Computed values

When GaBAsSb (R3m) (+1.6% biaxial strain in the (0001) plane) is calculated with DFT (PBEsol), the C33 is 180.8 GPa, the C44 is 48.88 GPa, the energy relative to the unstrained structure is 5.639 meV/atom, the average in-plane normal stress (+ tensile, − compressive) is 2.927 GPa, the ν (Hill average) is 0.197 and the polycrystalline longitudinal sound velocity is 5.180 km s⁻¹. When delta′-niobium nitride (P63/mmc, #194) is calculated with DFT (PBEsol), the V/N is 10.4 Å³/atom. In the lab, it shows a volume of 10.55 Å³/atom (diffraction). We ran DFT (PBEsol) on B1 zinc oxide and found that its V/N is 9.8 Å³/atom. Experimentally, ZnO (P63mc) has a volume of 11.90 Å³/atom (298 K, diffraction). When rock-salt ScS (Fm-3m) is calculated with r2SCAN meta-GGA, the bulk modulus K is 107 GPa. When AlBN2 (Pmc21, #26) is calculated with DFT (PBEsol), the V/N is 8.1 Å³/atom. We ran DFT-LDA on diyttrium carbide (Y2C) (R-3m, #166) (uniaxial strain ε = -3% along [0001]) and found that its near-Fermi-level density of states (DOS, window half-width ≈ 0.2 eV) is 0.987 states/eV per atom and its mean Fermi velocity ⟨vF⟩ is 2.152 10⁵ m/s. We ran DFT (PBEsol) on YZnPb (F-43m, #216) and found that its theoretical band gap is 0.00 eV. When ordered In0.5Al0.5P (P3m1, #156) (in the unit cell of GaAlP2) is calculated with PBE0@PBE, the theoretical band gap is 2.67 eV. In experiments on In0.5Al0.5P (zincblende random alloy, F-43m), the smallest direct gap is 2.6 eV (film, low-temperature optical absorption). When GaBP2 (P-4m2, #115) (pressure: 4.5 GPa) is calculated with DFT (PBEsol), the cell parameter a is 3.428 Å, the lattice constant c is 5.081 Å, the ρ is 3.963 g/cc, the mean NN distance is 2.078 Å, the shortest B nearest-neighbour distance is 2.015 Å and the largest B–ligand distance in the first coordination shell is 2.015 Å. When MgCd2Se3 (I-4m2, #119) is calculated with PBE+D3(BJ), the electron effective mass is 0.11 m_0. When B3 aluminum arsenide (uniaxial strain ε = -1% along [001]) is calculated with GW (G0W0 from PBE), the theoretical band gap is 1.93 eV. In the lab, unstrained AlAs (zincblende, F-43m) shows a band gap of 2.23 eV (0 K). When HgAl2Te4 (I-4, #82) is calculated with PET-OMAD-S (machine-learned potential), the V/N is 31.6 Å³/atom. We ran DFT (PBEsol) on AlIn2P2As (I-4m2, #119) (remark: without LO-TO splitting) and found that its maximum zone-center phonon frequency (no LO-TO splitting) is 395 cm^-1. We ran DFT (PBE) on CaF2-type PtGa2 and found that its near-Fermi-level density of states (DOS, window half-width ≈ 0.2 eV) is 0.412 states/eV per atom and its mean Fermi velocity ⟨vF⟩ is 9.889 10⁵ m/s. When NiSi3P4 (I-42m, #121) (+2% isotropic strain within the (001) plane) is calculated with HSE06 hybrid DFT, the theoretical band gap is 0.82 eV. When A15 Ta3Au is calculated with DFT (PBEsol) (remark: without LO-TO splitting), the maximum zone-center phonon frequency (no LO-TO splitting) is 209 cm^-1.